DFT results

r2SCAN+rVV10 run on TaTiFe4 in F-43m, #216, with the lattice vectors of HfTiFe4 (remark: doubtful) finished: D(E) averaged from about 0.2 eV below to about 0.2 eV above EF = 0.690 states/eV per atom, spin polarisation in the vicinity of the Fermi level = -12.02 %, highest spin magnetic moment among all atomic sites = 2.484 μB
HSE12s run on La4Zn4Ge2InSn in Imm2, #44 finished: D(E) averaged from about 0.4 eV below to about 0.4 eV above EF = 0.617 states/eV per atom
rVV10 run on Na2AcYTeS3 in Pm, #6 finished: me* = 0.57 m₀
DD-RSH-CAM run on SrCaS2 in R-3m, #166, (10-10)-plane biaxial strain: +3% finished: theoretical direct gap Eg,dir = 4.743 eV
r2SCAN+D3(BJ)-ATM run on NiAs-type MgTe, strained +1.5% in shear between [1-100] and [11-20] finished: theoretical electronic band gap = 1.41 eV [experiment: unstrained MgTe (zincblende, F-43m): band gap 3.4 eV (direct, low temperature)]
rev-vdW-DF2 run on BaInN in P4/nmm, #129 finished: D(E) averaged from about 0.4 eV below to about 0.4 eV above EF = 0.235 states/eV per atom
PBEsol run on Lu4SnC2Bi in P-6m2, #187, with the lattice vectors of Lu4SnC2Sb finished: D(E) averaged from about 0.2 eV below to about 0.2 eV above EF = 0.343 states/eV per atom
HSE06 run on ScGaAlN3 in Imm2, +1.5% uniaxial strain along [010], other dimensions held finished: theoretical direct gap Eg,dir = 3.369 eV
PBEsol run on Zn2SiO4 in I-42m, #121, under an applied pressure of 3 GPa finished: lowest zone-centre optic mode frequency (negative when imaginary) = 142.4 cm-1, isotropic average of the lattice thermal conductivity tensor at 300 K = 16.66 W/(m K), lattice thermal conductivity perpendicular to the c axis at 300 K = 14.10 W/(m K), c-axis component of the lattice thermal conductivity tensor at 300 K = 21.77 W/(m K), directionally averaged lattice thermal conductivity at 300 K without isotope scattering = 17.38 W/(m K)
HSE06 run on CoSe in P6_3/mmc, #194 finished: D(E) averaged from about 0.2 eV below to about 0.2 eV above EF = 0.338 states/eV per atom, Fermi-surface average of vF = 6.411 10⁵ m/s
SCAN run on CsAgSnCl6 in P312, #149, strained +4.5% in shear between [11-20] and [1-100] finished: theoretical direct gap Eg,dir = 2.217 eV
N12 run on W3Ta8Mo in Immm, #71, under an applied pressure of 16 GPa finished: D(E) averaged from about 0.4 eV below to about 0.4 eV above EF = 0.883 states/eV per atom
HISS run on Ca3SnSe4 in P4/mmm, #123 finished: theoretical direct gap Eg,dir = 0.792 eV
r2SCAN+rVV10 run on FrBiBr6 in R-3, #148, (11-20)-plane biaxial strain: +2.25%, cell clamped out of plane finished: E(ε) − E(0) = 3.463 meV per atom, average of the two in-plane principal stresses (tension taken as positive) = 0.649 GPa
PBEsol run on Zn2SnSiN4 in I-4, #82, (001)-plane biaxial strain: -1% finished: E(ε) − E(0) = 1.601 meV per atom, average of the two in-plane principal stresses (tension taken as positive) = -2.215 GPa
r2SCAN run on Au5Ag in Cmmm, #65 finished: length of lattice vector a = 4.088 Å, unit-cell parameter b = 12.54 Å, lattice constant c = 4.090 Å, D_calc = 17.31 g/cc, mean nearest-neighbor separation = 2.891 Å, minimum first-shell distance around Ag = 2.891 Å
r2SCAN+D3(BJ) run on NOCl in P21/c, at 4 GPa (remark: without LO-TO splitting) finished: highest-frequency Γ mode without LO–TO splitting = 2023 cm-1
HSE06 run on SnSi3 in P-4m2, #115, under an applied pressure of 1 GPa finished: theoretical direct gap Eg,dir = 1.047 eV
WC run on Ca2TeCl2 in P-3m1, #164 finished: lowest zone-centre optic mode frequency (negative when imaginary) = 108.9 cm-1
PBEsol run on TiNbAl in P6_3/mmc, #194, strained +1.2% in shear between [11-20] and [1-100] finished: lowest zone-centre optic mode frequency (negative when imaginary) = 116.5 cm-1
r2SCAN run on Ga2AlN3 in P3m1, +1.5% uniaxial strain along [0001] finished: theoretical electronic band gap = 2.65 eV [experiment: Ga2AlN3 (alloy, P63mc): band gap 4.09 eV (film, photoluminescence peak)]
r2SCAN run on Ba2SrCaS4 in P2/m, #10, uniaxial strain ε = +0.75% along [100] finished: atomic volume = 29.2 Å³ per atom
rev-vdW-DF2 run on SiSe2 in C222, #21 finished: length of lattice vector a = 5.054 Å, unit-cell parameter b = 5.068 Å, lattice constant c = 5.858 Å, D_calc = 4.117 g/cc, mean nearest-neighbor separation = 2.323 Å [experiment: SiSe2 (Ibam): density 3.65 g/cm³]
r2SCAN run on Fr2CaCl4 in I4/mmm (remark: without LO-TO splitting) finished: highest-frequency Γ mode without LO–TO splitting = 270 cm-1